Calculated properties

PBE0@PBE gives the (11-20) surface of hexagonal La2O2S (space group P-3m1) (6.1 Å film) a calculated lowest direct bandgap of 4.212 eV. rev-vdW-DF2 gives a two-dimensional structure of WSeTe (space group P63mc, hexagonal) (number of layers: 1) a calculated lowest direct bandgap of 1.412 eV. DFT-HSE06 gives an Al3PAs2(100) slab (space group I-4m2, tetragonal) (4.0 Å slab) a calculated lowest direct bandgap of 2.914 eV. HSE06@PBE predicts that a two-dimensional structure of WMoS2Se2 (space group Cm, monoclinic) (number of layers: 1) has a calculated lowest direct bandgap of 2.052 eV. As measured, WMoS2Se2 (alloy, P63/mmc) has an optical gap of 1.74 eV (nanostructure, UV-Vis absorbance). DFT-PBE predicts that a chalcopyrite AgGaS2(110) slab (space group I-42d, tetragonal) (6.1 Å slab) has a calculated lowest direct bandgap of 1.928 eV. Measurements on bulk AgGaS2 (I-42d) find a band gap of 2.7 eV (77 K, photoluminescence excitation). HSE06@PBE gives a two-dimensional structure of HfSSe (space group C2/m, monoclinic) (number of layers: 1) a calculated lowest direct bandgap of 1.761 eV. DFT-r2SCAN predicts that an Al2NP(11-20) slab (space group P3m1, trigonal) (5.2 Å slab) has a calculated lowest direct bandgap of 2.035 eV. rSCAN gives B1 ZnO a calculated lowest direct bandgap of 2.988 eV. Experiment gives ZnO (P63mc) a band gap of 3.44 eV. optB88-vdW predicts that a Ga4AlP2As3(11-20) slab (space group R3m, rhombohedral) (5.9 Å slab) has a calculated lowest direct bandgap of 0.533 eV. PBE+D3(BJ) gives tetragonal BiOCl (space group P4/nmm) a calculated lowest direct bandgap of 2.957 eV. As measured, it has a smallest direct gap of 3.5 eV (298 K, optical absorption). DFT-PBE gives InAl4P2As3 (space group R3m, rhombohedral) a calculated lowest direct bandgap of 1.208 eV. revPBE gives Al6SbAs5 (space group P31m, trigonal) a calculated lowest direct bandgap of 1.439 eV. HSE06@PBE predicts that the (100) surface of Pb2SSe (space group P4/nmm) (6.4 Å film) has a calculated lowest direct bandgap of 1.589 eV. As measured, bulk PbS0.5Se0.5 (alloy, Fm-3m) has a band gap of 0.33 eV (300 K). HSE06@PBE gives a two-dimensional structure of Hf2ZrS3Se3 (space group Cm, monoclinic) (N = 2 layers) a calculated lowest direct bandgap of 1.652 eV. HSE06@PBE predicts that HfZrS2Se2 (space group C2/m, monoclinic) (remark: doubtful: the step to a band edge, which was taken from another method's bands, may not hold here) has a calculated lowest direct bandgap of 1.086 eV. rSCAN predicts that a two-dimensional structure of CuTeBr (space group Fddd, orthorhombic) (number of layers: 1) has a calculated lowest direct bandgap of 0.917 eV. In the lab, bulk CuTeBr (I41/amd) shows an optical gap of 1.4 eV (single crystal, 298 K, spectral reflectance). DFT-HSE06 predicts that W2MoS3Se3 (space group Cm, monoclinic) has a calculated lowest direct bandgap of 1.833 eV. DFT (LDA) gives a (001)-oriented surface of BaAg2TiSe4 (barium silver titanium selenide) (space group I222, orthorhombic) (4.2 Å slab) a calculated lowest direct bandgap of 1.510 eV. DFT (LDA) predicts that a Ca4PAsI2(010) slab (space group C2/m, monoclinic) (8.7 Å slab) has a calculated lowest direct bandgap of 1.473 eV. DFT-PBEsol predicts that wurtzite BN has a calculated lowest direct bandgap of 8.139 eV. In experiments on BN (hexagonal (layered), P63/mmc), the smallest direct gap is 6.42 eV (film, 300 K, photocurrent excitation spectroscopy). DFT-PBEsol gives a Pb6SeTe5(10-10) slab (space group P-3m1, trigonal) (3.9 Å slab) a calculated lowest direct bandgap of 0.438 eV. HSE06@PBE predicts that a Ge2SeTe(010) slab (space group Cm, monoclinic) (12.1 Å slab) has a calculated lowest direct bandgap of 1.290 eV. DFT (LDA) gives SrCaH4 (space group Pmc21) a calculated lowest direct bandgap of 3.486 eV. HSE06@PBE gives the (100) surface of HfO2 (space group P42/nmc) (3.6 Å film) a calculated lowest direct bandgap of 5.664 eV. In experiments on bulk HfO2 (monoclinic, P21/c), the smallest direct gap is 5.61 eV (powder, 300 K, diffuse reflectance). DFT-PBEsol gives GeBi2Te4 (space group R-3m, rhombohedral) a calculated lowest direct bandgap of 0.476 eV. In the lab, it shows a band gap of 0.23 eV. DFT-PBE gives HfTiO4 (hafnium titanium oxide) (space group C2/m, monoclinic) a calculated lowest direct bandgap of 3.009 eV. PBE0@PBE gives Ga3PAs2 (space group Imm2) a calculated lowest direct bandgap of 2.030 eV. GLLB-SC predicts that the (111) surface of Cu2O (space group Pn-3m) (9.8 Å film) has a calculated lowest direct bandgap of 1.301 eV. Experimentally, bulk Cu2O (Pn-3m) has a band gap of 2.0 eV (0 K). DFT-PBEsol predicts that the (11-20) surface of AlBN2 (space group P3m1) (10.0 Å film) has a calculated lowest direct bandgap of 2.663 eV. HSE06@PBE gives a (10-10)-oriented surface of MgCaO2 (magnesium calcium oxide) (space group R-3m, rhombohedral) (5.5 Å slab) a calculated lowest direct bandgap of 3.768 eV. PW91 gives HfOS (space group P213, cubic) a calculated lowest direct bandgap of 3.506 eV. DFT-r2SCAN gives a Cd2SiO4(010) slab (space group Pbam, orthorhombic) (4.9 Å slab) a calculated lowest direct bandgap of 0.786 eV.